Computed values

compound & symmetry & case & theory & remark & result & measured \\
\hline
PdAuCu4Al6 & No. 139 & - & GGA-PBEsol & - & E_form -0.3 eV/atom & - \\
IrCo11 & No. 187 & - & GGA-PBEsol & - & B_0 247 GPa & - \\
Ta2WMoP4 & P-6m2 & (11-20) surface, 4.9 Å film & r2SCAN+rVV10 & - & E_vac − E_F 4.6 eV & - \\
double perovskite Ca2CrSbO6 & - & - & r²SCAN & - & largest single-site spin moment (m_max) 2.560 μ_B & ordered moment 2.564 μB (for Cr, 2 K, neutron powder diffraction) \\
HfVS4 & No. 164 & Hf(V)⁰ defect, 36 atoms/cell & rVV10 & doubtful: the cells may differ in a second way, such as a distortion that only some of them made, so their differences needn't come from the stated change & DOS within ~0.4 eV of E_F 0.373 states/eV per atom; cell spin magnetic moment 5.011 μ_B; largest single-site spin moment (m_max) 1.157 μ_B & - \\
La2TiRh4Si3 & No. 21 & As(Si) defect (4-fold site), 1 out of 9 & GGA-PBEsol & - & substitutional energy -0.1 eV & - \\
stannite Cu2ZnGeS4 & I-42m & Bi substituting for Cu, 1 in 10 & GAM & doubtful: it includes the strain energy of another functional's geometry & substitutional energy 3.2 eV & - \\
fluorite-type CoSi2 & - & Na(Si) defect, 1 out of 16 & GGA-PBEsol & - & DOS within ~0.4 eV of E_F 0.431 states/eV per atom & - \\